Zn4B6O13 (I-43m): theory against experiment

Bulk modulus
- measured: 196 GPa (from ultrasonic elastic constants)
- calculated, r2SCAN+rVV10: 205 GPa
- calculated, r²SCAN: 201 GPa
- calculated, GGA-PBEsol: 194 GPa
- calculated, HSE06: 200 GPa
- calculated, the RPA on the bulk modulus (on r2SCAN's orbitals): 201 GPa

C44
- measured: 102.3 GPa (ultrasonic resonance)
- calculated, r²SCAN: 102 GPa